Computed values

According to revPBE, Mg2PdZn (P4/mmm) (+0.5% uniaxial strain along [001]) has a volume of 17.5 Å^3/atom.
At the PET-OMat-S+D3(BJ) (machine-learned potential) level, Sn4S5Se3 (P3m1) (+1% biaxial strain in the (0001) plane) shows a volume of 24.1 Å^3/atom.
According to Stillinger-Weber (force field), Zn2SSe (P-4m2) has a volume of 21.5 Å^3/atom.
At the RPBE level, TaMnRuAl (F-43m) shows a volume of 14.4 Å^3/atom.
At the DFT (PBEsol) level, Ti2HfCN2 (I4mm) (-1.2% biaxial strain in the (001) plane) shows a volume of 10.1 Å^3/atom.
At the DFT (PBE) level, scandium aluminate (ScAlO3) (R3c) (+3% biaxial strain in the (0001) plane) shows a volume of 10.4 Å^3/atom. Measurements on unstrained ScAlO3 (Pnma) find a volume of 9.30 Å³/atom (293 K, diffraction).
At the MACE-MPA-0 (machine-learned potential) level, BiFe2AlO6 (R3) shows a volume of 11.5 Å^3/atom.
At the rVV10 level, GaInNAs (R3m) shows a volume of 19.3 Å^3/atom.
According to PET-MAD-S 1.6 (machine-learned potential), LiAgIn2 (F-43m) has a volume of 20.1 Å^3/atom.
At the PBE+D3(BJ) level, VSnS3Se (P3m1) shows a volume of 20.7 Å^3/atom.
At the optB88-vdW level, CdZn2S2Se (I-4m2) (+2% uniaxial strain along [100]) shows a volume of 23.5 Å^3/atom.
According to MACE-MPA-0 (machine-learned potential), TlGaTeSe (Ama2) has a volume of 30.6 Å^3/atom.
At the PET-OMat-S (machine-learned potential) level, BaSc2Zr (P-6m2) shows a volume of 29.3 Å^3/atom.
At the DFT (PBEsol) level, ScZnAlO4 (R3m) (+2% biaxial strain in the (0001) plane) shows a volume of 11.0 Å^3/atom.
At the PET-OMat-S (machine-learned potential) level, MgNiCr4O8 (F-43m) (+2.4% biaxial strain in the (111) plane) shows a volume of 11.2 Å^3/atom.
At the MACE-MPA-0 (machine-learned potential) level, CaSrHf2O6 (P4/mmm) (at 10 GPa) shows a volume of 13.3 Å^3/atom.
At the DFT (PBEsol) level, CuHV2O6 (R3) shows a volume of 9.0 Å^3/atom.
According to MACE-MPA-0 (machine-learned potential), MnFeNi (Imm2) has a volume of 11.3 Å^3/atom.
According to EAM (force field), TaWMo2 (P2/m) (+1% biaxial strain in the (001) plane) has a volume of 16.4 Å^3/atom.
According to rigid-ion Morse (force field), titanium dioxide (TiO2) (Fd-3m) (+3% biaxial strain in the (001) plane) has a volume of 23.5 Å^3/atom. Experimentally, unstrained TiO2 (P42/mnm) has a volume of 10.41 Å³/atom (diffraction).
At the DFT (PBEsol) level, Ba3SiS (P3m1) (at 2 GPa) (remark: doubtful) shows a volume of 33.3 Å^3/atom.
At the DFT (PBEsol) level, Fe4RhCo3 (P4/mmm) shows a volume of 11.5 Å^3/atom.
At the PET-OMat-S (machine-learned potential) level, AlBN2 (R3m) (-1% biaxial strain in the (0001) plane) shows a volume of 8.2 Å^3/atom.
According to PBE+D3(BJ), V2SSe3 (P3m1) (-1% biaxial strain in the (0001) plane) has a volume of 18.3 Å^3/atom.
At the DFT (PBEsol) level, LiInF2 (P4/mmm) shows a volume of 16.3 Å^3/atom.
According to DFT-LDA, WReTe4 (P-6m2) (at 1 GPa) (remark: doubtful) has a volume of 23.7 Å^3/atom.
At the DFT-LDA level, cadmium chloride (CdCl2) (P42/nmc) (remark: doubtful: it relaxed to a cell whose proportions differ from the given one's by over 8%) shows a volume of 22.0 Å^3/atom. Experimentally, CdCl2 (R-3m) has a volume of 24.94 Å³/atom (diffraction).
According to PET-OMAD-S (machine-learned potential), Mg2OsH6 (Fm-3m) has a volume of 8.0 Å^3/atom.
According to DFT (PBE), α-manganese telluride (P63/mmc) has a volume of 23.5 Å^3/atom. As measured, it has a volume of 26.62 Å³/atom (diffraction).
At the DFT (PBEsol) level, hafnium nitride (HfN) (P63mc) shows a volume of 14.5 Å^3/atom. Measurements on HfN (Fm-3m) find a volume of 11.53 Å³/atom (diffraction).
At the PET-OMAD-S (machine-learned potential) level, monoclinic rubidium molybdate (+2.25% uniaxial strain along [100]) shows a volume of 20.2 Å^3/atom. Measurements on unstrained Rb2MoO4 (C2/m) find a volume of 20.24 Å³/atom (diffraction).
According to DFT-LDA, BaTiO2S (P4/mmm) (at 10 GPa) has a volume of 14.5 Å^3/atom.